Calculated properties

Compound & Symmetry & experimental value & Functional & Bulk elastic modulus [GPa] \\
\hline
PtBaSb & P-6m2, #187 & - & r2SCAN+rVV10 & 67 \\
Ru3Zr4FeTe4 & I-42m, #121 & - & r2SCAN+rVV10 & 154 \\
Al3Lu2La3O12 & Ia-3d, #230 & - & r2SCAN & 151 \\
Fe2Ir3 & R-3m & - & r2SCAN & 275 \\
TcB3O8 & P212121, #19 & - & r2SCAN+rVV10 & 9 \\
Al2Ti3Si4 & Imm2, #44 & - & r2SCAN & 129 \\
RbSbOF4 & P21/m & - & r2SCAN+rVV10 & 30 \\
MoLi4O5 & P-1, #2 & - & r2SCAN+U & 88 \\
VS & C2/m & - & r2SCAN+rVV10 & 100 \\
Ti6CsO6N3 & P-31m, #162 & - & PBEsol & 87 \\
Sr3B2N4 & Fd-3m & - & r2SCAN & 72 \\
VRu3Ir2 & P1 & - & r2SCAN & 334 \\
Ta2Ti2O9 & C2/c, #15 & - & r2SCAN & 129 \\
Zn2Be4As2Te3 & I-4m2, #119 & - & r2SCAN & 65 \\
layered perovskite Ti3La2K2O10 & - & - & r2SCAN & 116 \\
Ba4Cu5Ag & R3m & - & r2SCAN & 27 \\
VZn2O4 & Imma, #74 & - & r2SCAN & 182 \\
C15 HfCo2 & Fd-3m & bulk modulus = 167 GPa & r2SCAN & 184 \\
RbTa8C4Se8 & P3m1 & - & r2SCAN & 46 \\
Sr5GdYAlB6NO17 & P1, #1 & - & r2SCAN & 89 \\
Sc3Co4Sn & R-3m & - & PBEsol & 143 \\
Co2Zr4C & Fd-3m, #227 & - & r2SCAN & 142 \\
TiIr & P4/mmm & - & PBEsol & 249 \\
beta-MoTe2 & - & bulk modulus = 24 GPa (1T' monoclinic, high-pressure XRD equation of state) & r2SCAN+rVV10 & 40 \\
Sn2Ir2Mg & P-3m1, #164 & - & r2SCAN & 140 \\
MgCaO2 & Pmmn, #59 & - & r2SCAN & 136 \\
Ta3LaSe6 & P63/mcm, #193 & - & r2SCAN+rVV10 & 73 \\
SnZr3HfB2N2 & P63mc, #186 & - & PBEsol & 200 \\
Pt3Pd4Hf6Ge4As3 & R3, #146 & - & r2SCAN & 132 \\
CuP2O6 & C2/c, #15 & - & r2SCAN+U+rVV10 & 66 \\
Bi20Se3 & R-3m & - & r2SCAN+D4 & 33 \\
Bi2AgTe4 & R-3m, #166 & - & r2SCAN+rVV10 & 40 \\